{"formula": "ordered Hf0.5Zr0.5O2", "sg": "Pmmn", "case": "(010)-oriented surface, film thickness 5.4 Å", "xc": "HSE06@PBE", "theoretical band gap [eV]": 4.39}
{"formula": "monoclinic KO3Cl", "case": "(010)-oriented surface, film thickness 11.2 Å", "xc": "PBE0@PBE", "theoretical band gap [eV]": 7.62, "measured": "bulk KO3Cl (P21/m): band gap = 8.0 eV (reflection and photoemission yield spectra)"}
{"formula": "SrAgAs", "sg": "P63/mmc", "case": "(11-20) surface, 8.9 Å film", "xc": "PBE+D3(BJ)", "theoretical band gap [eV]": 0.28}
{"formula": "CuPt-ordered Ga0.5Al0.5As", "sg": "R3m", "case": "(11-20)-oriented surface, film thickness 10.2 Å", "xc": "DFT-PBEsol", "theoretical band gap [eV]": 0.77}
{"formula": "Ge9SnSi2", "sg": "Cm", "xc": "DFT-PBEsol", "theoretical band gap [eV]": 0.00}
{"formula": "TiSn2S6", "case": "2D form", "xc": "DFT (r2SCAN)", "theoretical band gap [eV]": 0.89}
{"formula": "ordered Na0.5Li0.5SbSe2", "sg": "Cm", "case": "(010)-oriented surface, film thickness 14.3 Å", "xc": "HSE06@PBE", "theoretical band gap [eV]": 0.58}
{"formula": "WS2", "sg": "P6_3/mmc", "case": "2D form, 2-layer-thick film", "xc": "DFT-PBE", "theoretical band gap [eV]": 1.35, "measured": "WS2 (single layer 1H, P63/mmc): band gap = 2.4 eV (monolayer, film)"}